First-principles data

crystal  symmetry  system  method  remark  volume [Å³ per atom]  experiment
Au3Sn  Fm-3m, cubic  -  DFT-LDA  -  18.4  -
Ga4B3As7  R3m  +2% biaxial strain in the (0001) plane  r2SCAN meta-GGA  -  19.4  -
Ti2NbRuN4  P-6m2, hexagonal  -  MS-PBEl  -  10.2  -
C5H10N10O2  P-1, triclinic  external pressure of 2 GPa  rVV10  -  9.1  C5H10N10O2 (P-1) at ambient pressure: volume 10.41 Å³/atom (100 K, diffraction)
Sc2PdSb3  P-4m2, tetragonal  (001) in-plane biaxial strain of +0.75%  r2SCAN meta-GGA  -  23.0  -
Ti2NbNi3  Amm2  -  PET-OMat-S (machine-learned potential)  -  13.9  -
TaMoRh8  Cmmm, orthorhombic  -  PET-OMat-S (machine-learned potential)  -  14.6  -
MnCo5Ga2  I4/mmm, tetragonal  -  DFT (PBEsol)  -  11.4  -
HfSi3C4  Amm2  Imm2 order with 42% unlike pairs  GFN1-xTB (tight binding)  -  12.5  -
HgI  I4/mmm  -3% biaxial strain in the (001) plane  vdW-DF-cx  doubtful: it relaxed to a cell whose proportions differ from the given one's by over 8%  31.8  unstrained HgI (I4/mmm): volume 34.92 Å³/atom (150 K, diffraction)
Ti3Cu4  I4/mmm, tetragonal  -  r2SCAN meta-GGA  -  13.7  volume 13.86 Å³/atom (diffraction)
Hf3Ti3GeSi2  P-62m, hexagonal  -  DFT-LDA  -  16.5  -
D022 NbPd3  I4/mmm, tetragonal  (001) in-plane biaxial strain of -2.4%  DFT-LDA  -  14.3  unstrained NbPd3 (I4/mmm): volume 14.90 Å³/atom (diffraction)
Ta4Re  I4/m, tetragonal  external pressure of 15 GPa  DFT (PBEsol)  -  16.0  -
C6N6S3  P21, monoclinic  external pressure of 2 GPa  HSE06+D3  -  14.5  C6N6S3 (Pbca) at ambient pressure: volume 18.88 Å³/atom (diffraction)
La2Y3LuO9  P3m1, trigonal  -  HSE06 hybrid DFT  -  14.3  -
CoAu3In4  P-3m1, trigonal  -  DFT-LDA  -  19.9  -
Mn3S2Te  P63mc, hexagonal  -  HSE06 hybrid DFT  -  25.9  -
MgBe3Se4  P-43m, cubic  (001) in-plane biaxial strain of -1.5%  PET-OMat-S (machine-learned potential)  -  19.3  -
NbAu6Ag  C2/m  -  PET-MAD-S 1.6 (machine-learned potential)  -  17.6  -
Pb4Hg4S7Se  P3m1  -  DFT (PBEsol)  -  30.0  -
In2B2PAs3  Cm, monoclinic  -  DFT (PBEsol)  -  19.4  -
Fe2CoPd3Ni2  R3m, rhombohedral  -  EAM (force field)  -  12.8  -
antiperovskite Ca3SnO  Pm-3m  -1.5% biaxial strain in the (110) plane  WC  -  21.4  unstrained Ca3SnO (Pm-3m): volume 22.59 Å³/atom (diffraction)
SnCd4Se4Te  R3m, rhombohedral  (0001) in-plane biaxial strain of +2.4%  DFT (PBEsol)  -  24.5  -
Sn3Pt2Se10  P-3m1, trigonal  (0001) in-plane biaxial strain of -2%  r2SCAN+D3(BJ)  -  23.7  -
GdRhP  I41md, tetragonal  -  DFT (PBEsol)  -  18.3  -
MnAl6  Cmcm  -1.6% uniaxial strain along [010]  r2SCAN meta-GGA  -  14.8  -
Cs2MgSnTe4  I-42m, tetragonal  -  WC  -  37.6  -
hexagonal molybdenum phosphide  -  (11-20) in-plane biaxial strain of +2%  r2SCAN+D3(BJ)  -  14.6  unstrained MoP (P-6m2): volume 14.35 Å³/atom (diffraction)
AuGeSb  F-43m, cubic  uniaxial strain ε = +2% along [110]  r2SCAN meta-GGA  -  23.5  -
KFeO6Br  P312, trigonal  external pressure of 5 GPa  HSE06 hybrid DFT  -  12.7  -